Calculated properties

formula; symmetry; system; measured; method; remark; average volume per atom [Å³ per atom]
Co2 Li1 Na1 O4; No. 166; (1,1) superlattice; -; PBE; -; 9
C1 Hf1 N2 Ti2; No. 139; -; -; PBEsol; -; 10
Mg1 O4 Zn3; No. 221; -; -; PET-OMAD-S (machine-learned potential); -; 10
cubic BAs; No. 216; (001) biaxial strain, ε = +2%; unstrained BAs (F-43m): volume 13.63 Å³/atom (diffraction); PBE+D4; -; 14
2H-Si; -; +1.6% axial strain in the [11-20] direction; unstrained Si (Fd-3m): volume 20.02 Å³/atom (diffraction); rSCAN; -; 20
Ga2 Y1; No. 191; -; volume 21.05 Å³/atom (diffraction); vdW-DF-C09; -; 20
rock-salt CaS; -; (001) biaxial strain, ε = +0.8%; unstrained CaS (Fm-3m): volume 23.03 Å³/atom (diffraction); PBEsol; -; 23
hcp Ru; No. 194; at p = 4.5 GPa; Ru (P63/mmc) at ambient pressure: volume 13.55 Å³/atom (diffraction); GFN1-xTB (tight binding); -; 14
chalcopyrite CdGeAs2; No. 122; -; -; PBE; -; 26
rock-salt InN; Fm-3m; -; InN (P63mc): volume 15.39 Å³/atom (diffraction); LDA; -; 12
rock-salt SrO; Fm-3m; at 12 GPa; SrO (Fm-3m) at ambient pressure: volume 17.19 Å³/atom (298 K, diffraction); PBEsol; -; 15
Bi1 Na1 Se2; No. 166; -; -; LDA; -; 25
Na3As-type Li3P; -; -; volume 14.63 Å³/atom (167 K, diffraction); PBEsol; doubtful; 14
Al1 Ga1 Sb2; No. 21; -; -; r2SCAN; -; 23
rock-salt CaTe; No. 225; at p = 8 GPa; CaTe (Fm-3m) at ambient pressure: volume 31.93 Å³/atom (diffraction); PBEsol+D3(BJ)+SOC; -; 26
B1 ZrN; -; (001) biaxial strain, ε = -3%; unstrained ZrN (Fm-3m): volume 11.99 Å³/atom (diffraction); r2SCAN; -; 11
rock-salt SiC; No. 225; -; SiC (R3m): volume 10.33 Å³/atom (diffraction); PBEsol; -; 8
Sc4Sb3P; Pm-3m; -; -; PBEsol; -; 23
Cd1 Hg3 Te4; No. 215; -; -; PBEsol; -; 35
Al1 Ga1 N2; No. 160; (0001) biaxial strain, ε = +1.6%; -; PET-MAD-S 1.6 (machine-learned potential); -; 11
rock-salt RbI; Fm-3m; -; volume 49.47 Å³/atom (diffraction); LDA; -; 45
diamond-cubic Ge; No. 227; -; volume 22.63 Å³/atom (298 K, diffraction); PBE; -; 24
Ti2AlN MAX phase; -; at p = 15 GPa; -; PBE; -; 12
Li5 Sn2; No. 166; -; volume 18.37 Å³/atom (diffraction); r2SCAN; -; 18